First-principles data

Crystal & Symmetry & System & Theory & Remark & Result & experiment \\
\hline
rhombohedral ordered CsI0.5Br0.5 & R-3m, #166 & - & revPBE & - & computed band gap 4.15 eV & - \\
orthorhombic AlCuRu2 & Pmn21, #31 & under biaxial strain of +3% in the (001) plane & PBEsol & - & longest center-to-vertex distance in the Cu coordination polyhedron 2.749 Å; strain along the (001) plane normal -2.491 % & - \\
orthorhombic HfGe3O8 & Immm, #71 & - & MACE-MPA-0 (machine-learned potential) & without LO-TO splitting & maximum zone-center phonon frequency (no LO-TO splitting) 822 cm-1 & - \\
SnO2 & - & sheet, +1% in-plane uniaxial strain perpendicular to the shortest lattice vector & PET-OMat-S (machine-learned potential) & - & elastic strain energy 1.052 meV/atom; uniaxial stress (tension positive) 1.115 N/m & - \\
trigonal ordered AlP0.5Sb0.5 & P3m1, #156 & - & PET-OMat-S (machine-learned potential) & - & atomic volume 25.3 A^3/atom & - \\
tetragonal AlCuCo6 & P4/mmm, #123 & - & PBEsol & - & total magnetic moment per atom 1.12 μ_B/atom & - \\
Mn2FeCo & Pmm2 & +1% uniaxial strain along [001] & LDA & doubtful & N(E) within ~0.2 eV of E_F 1.166 states/eV per atom; average band velocity magnitude at E_F 2.718 10⁵ m/s & - \\
monoclinic La3Cs3Si2I4 & Cc, #9 & under biaxial strain of -0.5% in the (001) plane & PBE & - & atomic volume 45.9 A^3/atom & - \\
rhombohedral ordered In0.5Ga0.5 & R-3m, #166 & - & LAK & doubtful: it includes the strain energy of another functional's geometry & relative energy E_rel (reference: C2/m structure) 20.63 meV/atom & - \\
NiCoSi & F-43m & - & PBEsol & - & atomic volume 12.3 A^3/atom & - \\
orthorhombic PbCsBr2I & Amm2, #38 & - & PET-OMAD-S+D3(BJ) (machine-learned potential) & without LO-TO splitting & maximum zone-center phonon frequency (no LO-TO splitting) 166 cm-1 & - \\
monoclinic ordered PtGe0.5Si0.5 & P21/m, #11 & - & PBE & - & N(E) within ~0.2 eV of E_F 0.249 states/eV per atom & - \\
monoclinic ZnCoO2 & Cm, #8 & - & PBE+U & - & maximum atom-resolved spin moment 2.532 μB & - \\
Zr2N2ClBr & Pmm2 & - & PBE+D3(BJ) & - & longest center-to-vertex distance in the N coordination polyhedron 2.146 Å & - \\
hexagonal TiNbN2 & P-6m2, #187 & - & r²SCAN & - & density 6.791 g/cc; nearest-neighbor distance averaged over all atoms 2.179 Å; a-axis lattice constant 2.929 Å; unit-cell edge length c 5.556 Å; average distance from the Ti site to its 6 nearest neighbors 2.170 Å & - \\
orthorhombic AlIn3P2As2 & Pmm2, #25 & - & PET-OMAD-S (machine-learned potential) & - & lowest Γ-point phonon frequency excluding acoustic modes (imaginary reported as negative) 51.43 cm-1 & - \\
orthorhombic ordered Zr0.5Ti0.5O2 & Cmmm, #65 & - & PBEsol & - & computed minimum direct energy gap 2.357 eV & Zr0.5Ti0.5O2 (alloy, Pbcn): band gap = 3.65 eV (diffuse reflectance at room temperature) \\
MgZn7S8 & Pm & - & PBE & - & hole effective mass (harmonic mean over directions) 0.460 m0 & - \\
rhombohedral ordered InTe0.5Se0.5 & R3m, #160 & - & PBE+D3(BJ) & - & lowest Γ-point phonon frequency excluding acoustic modes (imaginary reported as negative) 35.67 cm-1 & - \\
Ba3ZrTi2O9 & Pmm2 & -1.6% uniaxial strain along [010] & PBEsol & - & a-axis lattice constant 4.069 Å; lattice parameter b 11.83 Å; unit-cell edge length c 4.155 Å; density 6.167 g/cc; nearest-neighbor distance averaged over all atoms 2.107 Å; shortest Ti–neighbor distance in the first coordination shell 1.823 Å & - \\
Ti2Ta2Ni2B & I-4m2 & - & PBE & - & atomic volume 14.1 A^3/atom & - \\
3C-GeC & - & under biaxial strain of +3% in the (001) plane & PBE0@PBE & - & computed minimum direct energy gap 4.578 eV & - \\
trigonal Ga4TeSe2S & P3m1, #156 & P3m1 ordering, 12% unlike pairs & PBE+D3(BJ) & - & heat of formation -0.50 eV per atom & - \\
cubic perovskite TiSrO3 & - & - & r²SCAN & - & computed minimum direct energy gap 2.594 eV & smallest direct gap = 3.75 eV (perovskite, ellipsometry) \\
trigonal SiPI & P3m1, #156 & - & MACE-MPA-0 (machine-learned potential) & doubtful: it includes the strain energy of another functional's geometry & heat of formation -0.02 eV per atom & - \\
trigonal ZrTe2 & P-3m1, #164 & under biaxial strain of +2% in the (0001) plane & PBE+D3(BJ) & - & N(E) within ~0.2 eV of E_F 0.310 states/eV per atom; average band velocity magnitude at E_F 4.784 10⁵ m/s; elastic strain energy 5.852 meV/atom; mean in-plane stress (negative in compression) 1.605 GPa & - \\
tetragonal BaTiO3 & P4mm & +1% uniaxial strain along [100] & PBEsol & - & atomic volume 12.7 A^3/atom & unstrained BaTiO3 (P4mm): volume = 12.86 Å³/atom (diffraction) \\
monoclinic TiSiO4 & P2, #3 & uniaxial ε_[010] = -3.6%, ε_⊥ = 0 & SCAN & - & computed minimum direct energy gap 4.173 eV & - \\
monoclinic Ga2Al2SiO8 & C2/m, #12 & - & MACE-MPA-0 (machine-learned potential) & - & bulk modulus 173 GPa & - \\
tetrataenite (FeNi) & - & under biaxial strain of +0.5% in the (001) plane & PBE & - & N(E) within ~0.2 eV of E_F 0.640 states/eV per atom; average band velocity magnitude at E_F 4.498 10⁵ m/s; spin polarization near E_F -48.29 %; maximum atom-resolved spin moment 2.656 μB; elastic strain energy 0.478 meV/atom; mean in-plane stress (negative in compression) 1.476 GPa & unstrained Fe0.5Ni0.5 (alloy, Fm-3m): ordered moment = 2.6 μB (for Fe, neutron diffraction and magnetometry) \\
monoclinic Pb2SeSO6 & Pm, #6 & under biaxial strain of +1% in the (010) plane & PBEsol & - & computed minimum direct energy gap 2.906 eV & - \\
trigonal CSi3 & P3m1, #156 & - & PET-OMat-S (machine-learned potential) & without LO-TO splitting & maximum zone-center phonon frequency (no LO-TO splitting) 686 cm-1 & - \\